hexagonal S1 Se1 Ta1 in P6₃mc, No. 186 by optB88-vdW -> D(E) averaged from about 0.2 eV below to about 0.2 eV above E_F 0.821 states/eV per atom
GaB3N2As2 in R3m, on the lattice of GaB3N2P2 by vdW-DF-C09 -> D(E) averaged from about 0.2 eV below to about 0.2 eV above E_F 0.034 states/eV per atom
SnSi2 in P-3m1 by DFT (PBEsol) -> D(E) averaged from about 0.2 eV below to about 0.2 eV above E_F 0.312 states/eV per atom
CrZrHfN3 in I4mm by DFT (PBE) -> D(E) averaged from about 0.2 eV below to about 0.2 eV above E_F 0.352 states/eV per atom, spin polarisation in the vicinity of the Fermi level 6.21 %, largest local spin magnetic moment μ_spin 2.368 Bohr magnetons
Nb2SSeTe2 in P3m1 by rev-vdW-DF2 -> D(E) averaged from about 0.2 eV below to about 0.2 eV above E_F 1.172 states/eV per atom
WTiS2Se2 in P3m1, at 6 GPa by r²SCAN+rVV10 -> D(E) averaged from about 0.2 eV below to about 0.2 eV above E_F 0.275 states/eV per atom
monoclinic Ge2 Si4 W3 in C2/m, No. 12 by DFT (PBE) (remark: doubtful) -> D(E) averaged from about 0.2 eV below to about 0.2 eV above E_F 0.120 states/eV per atom
NiSi in P63/mmc by SCAN -> D(E) averaged from about 0.2 eV below to about 0.2 eV above E_F 0.418 states/eV per atom, average Fermi velocity 7.502 10⁵ m/s
tetragonal Al1 Bi1 Pd6 in P4/mmm, No. 123, uniaxial [001] strain of -1.5% by DFT (PBEsol) (remark: doubtful) -> D(E) averaged from about 0.2 eV below to about 0.2 eV above E_F 0.312 states/eV per atom
Zr2Ta3C5 in C2/m, +2.25% biaxial strain in the (001) plane by DFT (PBE) -> D(E) averaged from about 0.2 eV below to about 0.2 eV above E_F 0.295 states/eV per atom
FePt in Pm-3m by r2SCAN meta-GGA (remark: not the ground state) -> D(E) averaged from about 0.2 eV below to about 0.2 eV above E_F 1.081 states/eV per atom, average Fermi velocity 3.558 10⁵ m/s, spin polarisation in the vicinity of the Fermi level -74.35 %, largest local spin magnetic moment μ_spin 3.280 Bohr magnetons; vs measured: FePt (P4/mmm): ordered moment = 2.8 μB (for Fe)
hexagonal S4 V1 W1 in P6̄m2, No. 187 by DFT-LDA -> D(E) averaged from about 0.2 eV below to about 0.2 eV above E_F 0.504 states/eV per atom, largest local spin magnetic moment μ_spin 0.000 Bohr magnetons